DFT results

The point defect P_{Sb} (site 1 of 5) in Al2 As2 Ga5 Sb5 (P1) (1 in 10) was studied in GW (G0W0@r2SCAN), where its computed largest spacing between adjacent energy levels near the Fermi level equals 0.977 eV and its computed energy separation between the highest filled and lowest empty states equals 0.977 eV.
Co substituting for V in Ca3VN3 (Cmcm) (1 in 4) was studied in TM, where its computed largest spacing between adjacent energy levels near the Fermi level equals 0.283 eV and its computed energy separation between the highest filled and lowest empty states equals 0.283 eV.
Ge substituting for In in InAlP2 (I-42d) (1 in 8) was studied in DFT (r2SCAN), where its computed largest spacing between adjacent energy levels near the Fermi level equals 1.131 eV and its computed energy separation between the highest filled and lowest empty states equals 0.000 eV. Experimentally, Al0.5In0.5P (alloy, F-43m) has a smallest direct gap of 2.61 eV (film, 6e+17 carriers per cm³, p-type cladding layer in laser structure, photoreflectance).
The point defect Bi_{Ca} in Al1 Ca3 Na3 Sb4 (P6_3mc) (1 in 12) was studied in DFT (PBEsol), where its computed largest spacing between adjacent energy levels near the Fermi level equals 0.407 eV and its computed energy separation between the highest filled and lowest empty states equals 0.000 eV.
The neutral point defect Ga_{P} (site 3 of 4) in ordered In0.25Ga0.75P0.5As0.5 (R3m) (48-atom cell) was studied in hybrid DFT (HSE06) (remark: doubtful: the moment doesn't fit the electron count, so bands are partly filled on this k-mesh), where its computed largest spacing between adjacent energy levels near the Fermi level equals 0.513 eV, its computed energy separation between the highest filled and lowest empty states equals 0.000 eV, its net spin magnetisation per cell equals 1 μB and its highest spin magnetic moment among all atomic sites equals 0.155 μB.
Within hybrid DFT (HSE06), Mg2 Pb3 S5 (C2/m) is found to have a computed largest spacing between adjacent energy levels near the Fermi level of 0.733 eV and a computed energy separation between the highest filled and lowest empty states of 0.733 eV.
A neutral rhenium-on-selenium antisite defect in Re2SeTe3 (P-1, triclinic) (36-site supercell) was studied in hybrid DFT (HSE06), where its computed largest spacing between adjacent energy levels near the Fermi level equals 0.808 eV, its computed energy separation between the highest filled and lowest empty states equals 0.808 eV, its net spin magnetisation per cell equals 3 μB and its highest spin magnetic moment among all atomic sites equals 2.408 μB.
Within hybrid DFT (HSE06), a neutral O interstitial in Na2PdH4 (I4/mmm) (28-atom cell) is found to have a computed largest spacing between adjacent energy levels near the Fermi level of 3.494 eV and a computed energy separation between the highest filled and lowest empty states of 3.494 eV.
Within DFT (PBEsol), a neutral Mg-on-Cd antisite (site 3 of 3) in Mg3Cd3S5Te (Cm) (36-atom cell) is found to have a computed largest spacing between adjacent energy levels near the Fermi level of 1.178 eV and a computed energy separation between the highest filled and lowest empty states of 1.178 eV.
trirutile ZnTa2O6 was studied in r2SCAN+rVV10, where its computed largest spacing between adjacent energy levels near the Fermi level equals 3.447 eV and its computed energy separation between the highest filled and lowest empty states equals 3.447 eV. In the lab, ZnTa2O6 (Pbcn) shows a band gap of 4.36 eV.
Within hybrid DFT (HSE06), the point defect Br_{F} in Ag2 F1 H2 I1 O1 (P2_1) (1 in 4) is found to have a computed largest spacing between adjacent energy levels near the Fermi level of 2.612 eV and a computed energy separation between the highest filled and lowest empty states of 2.612 eV.
Gd substituting for Cd in zinc-blende CdS (F-43m) (1 in 16) was studied in EV93, where its computed largest spacing between adjacent energy levels near the Fermi level equals 1.987 eV and its computed energy separation between the highest filled and lowest empty states equals 0.000 eV. In experiments on undoped CdS (F-43m), the band gap is 2.5 eV.
The point defect Sn_{In} in Al5 As5 In1 P1 (P3m1) (1 in 4) was studied in hybrid DFT (HSE06) (remark: doubtful), where its computed largest spacing between adjacent energy levels near the Fermi level equals 0.965 eV, its net spin magnetisation per cell equals 0.500 μB and its highest spin magnetic moment among all atomic sites equals 0.090 μB.
The point defect In_{Zn} in As1 Fr1 Zn1 (P6_3/mmc) (1 in 8) was studied in hybrid DFT (HSE06), where its computed largest spacing between adjacent energy levels near the Fermi level equals 0.395 eV and its computed energy separation between the highest filled and lowest empty states equals 0.000 eV.
Within GW (G0W0@r2SCAN), Au1 Cs1 Te1 (Pmma) is found to have a computed largest spacing between adjacent energy levels near the Fermi level of 2.075 eV and a computed energy separation between the highest filled and lowest empty states of 2.075 eV.
The neutral point defect Ca_{i} in ordered Sr0.5Ca0.5O (P4/mmm) (32-atom cell) was studied in DD-r2SCANH (remark: doubtful: the moment doesn't fit the electron count, so bands are partly filled on this k-mesh), where its computed largest spacing between adjacent energy levels near the Fermi level equals 4.320 eV, its computed energy separation between the highest filled and lowest empty states equals 0.000 eV, its net spin magnetisation per cell equals 1 μB and its highest spin magnetic moment among all atomic sites equals 0.085 μB.